Calculated properties

We ran PET-OMat-S (machine-learned potential) on ordered Ta0.75Nb0.25As in C2 and found that its volume is 17.7 Å³/atom. When potassium lithium thorium oxide (K2Li2ThO4) in C2/m is calculated with HSE06, the computed smallest direct gap is 4.450 eV, the shear modulus (Hill average) is 24.44 GPa, the Young's modulus (Hill average) is 63.34 GPa, the Poisson's ratio (Hill average) is 0.296, the longitudinal speed of sound in a polycrystal is 4.354 km/s and the transverse speed of sound in a polycrystal is 2.345 km/s. When rock-salt scandium monosulfide in Fm-3m (uniaxially strained by -2.25% along [001], zero transverse strain) is calculated with r2SCAN (remark: without LO-TO splitting), the top optical phonon is 364 cm-1. When Ga2AsBi in I-42d (with the lattice vectors of Al2AsBi) is calculated with PET-MAD-S 1.6 (machine-learned potential), the lowest optical phonon at the zone centre (negative if imaginary) is 53.32 cm⁻¹. When zinc aluminum tin nitride (ZnAl2SnN4) in Pm is calculated with PBEsol, the mean electron mass is 0.17 m_e. When terbium ruthenium boride (TbRu2B2) in I4/mmm (uniaxial strain ∥ [110]: -1%) is calculated with r2SCAN, the volume is 14.6 Å³/atom. When strontium palladium hydride (SrPdH6) in R-3m (uniaxial strain ∥ [0001]: -1.5%) is calculated with WC, the computed band gap is 1.79 eV. Experiment gives PtCd0.5Zn0.5 (P4/mmm) a volume of 15.22 Å³/atom (diffraction). When ordered PtCd0.5Zn0.5 in Pmmm is calculated with r2SCAN, the volume is 15.7 Å³/atom. When BaMgOPo in P6_3mc ((0001)-plane biaxial strain: +3%) is calculated with LDA, the volume is 28.0 Å³/atom. When VPd2Zn intermetallic in Fmmm is calculated with PET-OMat-S (machine-learned potential), the bulk modulus is 137 GPa. We ran vdW-DF2 on lanthanum ruthenium rhodium arsenide (LaRuRhAs2) in I-4m2 and found that its density of states within about 0.2 eV of the Fermi level is 0.642 states/eV per atom. We ran HSE06 on indium aluminum oxide (InAlO3) in Pmn2_1 and found that its mean electron mass is 0.40 m_e. In experiments on BaO (rocksalt, Fm-3m) at ambient pressure, the static permittivity is 34. When rock-salt BaO in Fm-3m (at 8 GPa) is calculated with r2SCAN, the static permittivity is 35.4. When scandium ruthenium rhodium boride (ScRuRh2B) in P4/mmm is calculated with PBEsol, the volume is 13.5 Å³/atom. When Ba2SF2 in P-3m1 is calculated with DD-r2SCANH, the computed band gap is 5.62 eV. We ran HSE12 on Ag7Sn in Fm-3m and found that its lowest optical phonon at the zone centre (negative if imaginary) is 65.95 cm⁻¹. We ran PBEsol on barium hafnium palladium oxide (Ba2HfPdO6) in Fm-3m and found that its volume is 13.3 Å³/atom. We ran BEEF-vdW on ordered Sr0.5Ca0.5La2CSn in I4/mmm (remark: doubtful: it includes the strain energy of another functional's geometry) and found that its energy of formation is -0.45 eV/atom. We ran HSE06 on TaMoW3 in I4mm and found that its density of states within about 0.2 eV of the Fermi level is 0.244 states/eV per atom. When cobalt hafnium niobium silicide (Co4HfNbSi4) in Cmmm (with the lattice vectors of Co4HfZrSi4) is calculated with PBEsol, the phonon-limited resistivity at 300 K is 18.3 μΩ cm. When ordered Mg0.5Hg0.5I in P6_3/mmc is calculated with r2SCAN (remark: without LO-TO splitting), the top optical phonon is 291 cm-1. When Sr2SiN2F2 in P-3m1 is calculated with r2SCAN, the lowest optical phonon at the zone centre (negative if imaginary) is 70.49 cm⁻¹, the mean electronic relative permittivity is 3.095 and the long-wavelength refractive index (mean over directions) is 1.759. We ran r2SCAN on TiTa4 intermetallic in R-3m ((0001)-plane biaxial strain: -2.4%) and found that its density of states within about 0.2 eV of the Fermi level is 1.485 states/eV per atom, its energy relative to the unstrained cell is 19.17 meV/atom and its mean in-plane stress, positive in tension is -7.248 GPa. When manganese palladium platinum oxide (MnPd2PtO6) in Cmmm is calculated with r2SCAN, the lowest optical phonon at the zone centre (negative if imaginary) is 121.5 cm⁻¹.